Computed values

r2SCAN meta-GGA run on La2ZnGeO2 (P6_3/mmc) finished: atomic volume = 19.4 Å3/atom
r2SCAN meta-GGA run on Mn39Fe15GeB (P1) finished: mass per unit volume = 7.06 g/cm³, formation energy ΔEcp relative to the most competing phases = 120 meV atom⁻¹, cohesive energy of the solid = 3.59 eV/atom, density of states at the Fermi level = 0.71 per eV per atom
r2SCAN meta-GGA run on NbCoRu (P6_3/mmc) finished: largest local moment = 0.65 Bohr magnetons, saturation magnetisation μ_0M_s = 0.00 T, magnitude of the spin polarisation P at the Fermi energy = 0.00 %, E(lowest non-FM order) − E(FM) = -7 meV per magnetic atom
r2SCAN meta-GGA run on Sc2Hf2ZrSi3 (Cmcm), (101) surface finished: work function = 3.87 eV
r2SCAN meta-GGA run on Rb2MgAlGe2 (Pmma), (100) surface (remark: on (100), O next to Mg and Rb, H to Ge and Rb) finished: r2SCAN energy of H2O fragments coadsorbed on neighboring sites = -1.61 eV
an estimate of Ce³⁺'s light (PBEsol ΔSCF and a learned potential's force constants, scaled to measurement) run on Ba2AcAlO5 (I4/mcm) (remark: in a strongly distorted host) finished: est. Ce(III) 5d-to-4f transition energy in emission = 3.10 eV
r2SCAN meta-GGA run on W7Re2B4C7 (P3m1) finished: modulus of rigidity (G) = 297 GPa, modulus of elasticity = 710 GPa
r2SCAN meta-GGA run on Ga23Si2As12P11 (Cm), (310) surface finished: specific surface energy = 0.81 J m⁻²
HSE06 hybrid DFT run on beta-GaS finished: calculated bandgap energy = 2.30 eV [lab value: band gap = 2.5 eV]
r2SCAN meta-GGA run on Ag2Be3O4 (R-3m) finished: enthalpy of formation = -1.83 eV/atom
r2SCAN meta-GGA run on V31O49 (P1) finished: enthalpy of formation = -2.62 eV/atom
r2SCAN+U run on La2MgMoO6 (P2_1/c) finished: enthalpy of formation = -3.19 eV/atom
r2SCAN meta-GGA run on HfNbSi (I4/mmm), (110) surface finished: specific surface energy = 2.23 J m⁻²
r2SCAN+U run on LuBi11W4Te4O42 (P1) finished: mass per unit volume = 8.86 g/cm³, formation energy ΔEcp relative to the most competing phases = 14 meV atom⁻¹
r2SCAN meta-GGA run on Ta3C2 (R-3m) finished: atomic volume = 12.7 Å3/atom
r2SCAN meta-GGA run on Mg6Ir2O9 (P-31m) finished: net spin moment = 0.00 μ_B/atom